Q: What does GGA-PBE give for zinc-blende AlP (space group F-43m)?
A: The average volume per atom is 21.1 Å3/atom.

Task: estimate the DFT-LDA result for half-Heusler HfPdSn (space group F-43m).
Answer: average volume per atom 20.1 Å3/atom
Experimentally, it has a volume of 20.83 Å³/atom (diffraction).